Simulation summary

Formula	Symmetry	System	Theory	V/N [Å3/atom]	measured
Ga2In2Te3Se3	Cm, No. 8	-	PBEsol+D3	28.1	-
Hg2ZnSSe2	P3m1, No. 156	under 6 GPa	MS-B86bl	19.7	-
GaSrSiH	P3m1, No. 156	under biaxial strain of -1.2% in the (10-10) plane	MS2	18.5	unstrained GaSrSiH (P3m1): volume 19.00 Å³/atom (diffraction)
InAu4Pt	P-6m2, No. 187	-	MACE-MPA-0 (machine-learned potential)	18.5	-
bcc Cr	-	under biaxial strain of -0.5% in the (001) plane	LDA	10.8	unstrained Cr (Im-3m): volume 11.99 Å³/atom (diffraction)
Ti3Co13	P-6m2	at 8 GPa	MEAM (force field)	11.1	-
Sn3TiS8	R-3m, No. 166	-	r²SCAN	22.9	-
Mo3SnSe3Te5	P3m1, No. 156	-	rev-vdW-DF2	24.6	-
Sr4RhAg3	R-3m	-	mBEEF	28.8	-
CdZn3Pt4Hf4	P-1, No. 2	under biaxial strain of +1.2% in the (010) plane	r²SCAN	17.6	-
Li4HF3	Pm-3m, No. 221	under uniaxial strain of -0.75% in the [111] direction	PET-MAD-S 1.6+D3(BJ) (machine-learned potential)	7.7	-
Sr2Ca2AsBiO	I4mm	-1.5% biaxial strain in the (110) plane	PET-OMat-S+D3(BJ) (machine-learned potential)	25.5	-
TiHfS3Se	Pm, No. 6	-	HSE06+D3	21.7	-
YAu4In	Cmmm	-	r²SCAN	20.9	-
chalcopyrite InLiTe2	I-42d, No. 122	-	MACE-MPA-0+D3(BJ) (machine-learned potential)	31.6	-
Nb4B2TiSe	P-6m2, No. 187	-	r²SCAN	15.3	-